Calculated properties

## bcc iron (Im-3m), (110) surface plane, 9.8 Å film
PBE results
net moment: 2.25 μB/atom

## HgSnSe3 (P3m1), two-dimensional crystal, 2 layers
LDA results
density of states within about 0.2 eV of the Fermi level: 0.451 states/eV per atom

## Pt2AgZn (Pmmm), neutral Pt-on-Zn antisite, under +1% of biaxial strain in the (100) plane ({100} on the underlying tetragonal axes), 32-atom cell, from the pure elements
PET-MAD-S 1.6 (machine-learned potential) results
defect formation energy: 1.23 eV

## PaPt3 (P63/mmc), (0001) surface, 10.1 Å film
LDA results
remark: doubtful: it includes the strain energy of another functional's geometry
surface energy: 1.65 J/m2

## Ba2Sn5Ge (Amm2)
PBE results
remark: doubtful: it includes the strain energy of another functional's geometry
energy of formation: -0.42 eV/atom

## zinc blende aluminum phosphide, (110) surface plane, 3.9 Å film
LDA results
electron affinity: 4.01 eV

## InAlAsP (Cm)
PET-OMAD-S (machine-learned potential) results
energy of mixing from InAlAs2 and InAlP2 in the Cm structure: 2.735 meV/atom

## TiPdPt2Si3Ge (Pm)
LDA results
remark: doubtful: it includes the strain energy of another functional's geometry
energy of mixing from TiPt3Si3Ge and TiPd3Si3Ge in the Pm structure: -6.731 meV/atom

## rhombohedral graphite (carbon), two-dimensional crystal, 3 layers
r²SCAN results
remark: doubtful
work function: 4.35 eV
lab value: C (graphene monolayer, P63/mmc): work function 4.4 eV (monolayer, UPS)

## WMoC (I-4m2), neutral H_i defect, 30-atom cell, from the pure elements
PBE results
defect formation energy: 0.05 eV

## Al2InGaTe4 (I222)
r²SCAN results
remark: doubtful: the cell and its end members may not have kept one structure
energy of mixing from In3GaTe4 and Al3GaTe4 in the I-42m structure: -57.99 meV/atom

## Cd5Se4Te (I-4m2), Bi substituting for Se (site 2 of 2), 25% Bi
PBE0 results
remark: doubtful
net spin moment of the cell: 0.249 μB
largest spin moment on one atom: 0.118 μB

## Ga3AlP4 (P-4m2), C_P defect (next to 4 Ga), 1 in 16
BLYP results
remark: doubtful: it includes the strain energy of another functional's geometry
substitution energy: 2.81 eV

## rhombohedral indium oxide
HSE06@PBE results
calculated widest gap near the Fermi level: 2.653 eV
calculated gap between filled and empty levels: 2.653 eV
lab value: optical gap 3.7 eV (corundum (α))

## ZnBi2O6 (Pmn2_1)
PBE results
energy of formation: -0.83 eV/atom

## MgCuAl2 (Cmcm), (001) surface, 10.6 Å film
PBEsol results
work function: 4.21 eV

## zinc blende SiSn
PBEsol results
lattice constant a: 5.995 Å
density: 4.525 g/cm³
mean distance to the nearest neighbour: 2.596 Å
shortest distance between two atoms other than H: 2.596 Å

## Ta2NbSi6 (C222)
PBE results
lattice constant a: 4.807 Å
lattice constant b: 8.329 Å
lattice constant c: 6.600 Å
density: 7.834 g/cm³
mean distance to the nearest neighbour: 2.583 Å
shortest distance between two atoms: 2.566 Å

## Mg2Sn2As3 (R3m), (11-20) surface, 8.1 Å film
PBE results
ionization energy: 4.46 eV

## GeSiO4 (P-42_1m), (100) surface plane, 6.5 Å film
LDA results
calculated smallest direct gap: 2.935 eV

## Pb4SnSe5 (I4/mmm), (100) surface plane, 8.6 Å film
HSE06 results
calculated band gap: 1.23 eV

## CdHgSe2 (P3m1), (11-20) surface plane, 6.5 Å film
PW91 results
ionization energy: 5.59 eV

## gallium antimonide (P3m1), Cd_Ga defect, 1 in 18
PBE results
lattice constant a: 4.389 Å
lattice constant c: 7.246 Å
mean distance from the doped site to its 4 nearest neighbours: 2.789 Å
change in volume per atom: 0.494 %

## TiMoSe4 (P-6m2), Nb_Ti defect, 11.1% Nb
r²SCAN results
density of states within about 0.4 eV of the Fermi level: 0.290 states/eV per atom

## InGaAsSb (P3m1), P_As defect, 1 in 9
PBE results
density of states within about 0.4 eV of the Fermi level: 0.107 states/eV per atom

## Mn2AgAl (P4/mmm)
LDA results
remark: not the ground state
elastic constant C13: 112.9 GPa
elastic constant C33: 190.1 GPa
elastic constant C44: 107.0 GPa
largest spin moment on one atom: 2.504 μB

## chromium (Im-3m)
r²SCAN results
remark: doubtful
density of states within about 0.4 eV of the Fermi level: 0.648 states/eV per atom
Drude plasma energy (mean over directions): 7.229 eV
resistivity times mean free path, ρλ (mean over directions): 6.053 10⁻¹⁶ Ω m²

## SrMgSe2 (P4/mmm), (110) surface, 5.9 Å film
PET-OMAD-S (machine-learned potential) results
surface energy: 0.27 J/m2

## SiGe2N4 (P2_1/m), (010) surface plane, 4.5 Å film
PBEsol results
calculated band gap: 0.58 eV

## WMoTe4 (C2/m)
GLLB-SC results
calculated band gap: 1.05 eV

## GaVC2 (R3m), neutral Vac_C defect (next to 1 Ga and 3 V), 28-atom cell, from the pure elements
SevenNet-0 (machine-learned potential) results
defect formation energy: 0.43 eV

## Ga6As5N (P31m)
MACE-MPA-0+D3(BJ) (machine-learned potential) results
shear modulus (Hill average): 32.32 GPa
Young's modulus (Hill average): 83.82 GPa
highest zone-centre vibration of the computed cell: 399.1 cm⁻¹
energy of mixing from GaN and GaAs in the P63mc structure: 92.35 meV/atom
Poisson's ratio (Hill average): 0.297
Vickers hardness (empirical estimate): 4.881 GPa